Lattice constant c, by material and method

### corundum-type Cr2O3
| source | value | notes |
|---|---|---|
| PBE0 | 13.59 Å | calculated |
| DFT-LDA | 13.83 Å | calculated |
| HSE06 hybrid DFT | 13.59 Å | calculated |
| RPBE | 13.89 Å | calculated |
| r2SCAN meta-GGA | 13.65 Å | calculated |
| expt. | 13.56 Å | corundum |
| expt. | 13.587 Å | corundum, 298 K |
| expt. | 13.59 Å | 298 K, diffraction |
| expt. | 13.589 Å | diffraction |

### UB2C (R-3m)
| source | value | notes |
|---|---|---|
| GGA-PBEsol | 10.53 Å | calculated |
| expt. | 10.784 Å | β, rhombohedral, powder x-ray diffraction |

### PbF4 (I4/mmm)
| source | value | notes |
|---|---|---|
| PBE+D3(BJ) | 8.206 Å | calculated |
| expt. | 8.03 Å | SnF4 type |
| expt. | 8.028 Å | - |
| expt. | 8.064 Å | powder, Guinier-de Wolff X-ray diffraction |

### Er3CoGaS7 (P63)
| source | value | notes |
|---|---|---|
| GGA-PBE | 6.148 Å | calculated |
| expt. | 6.065 Å | powder XRD |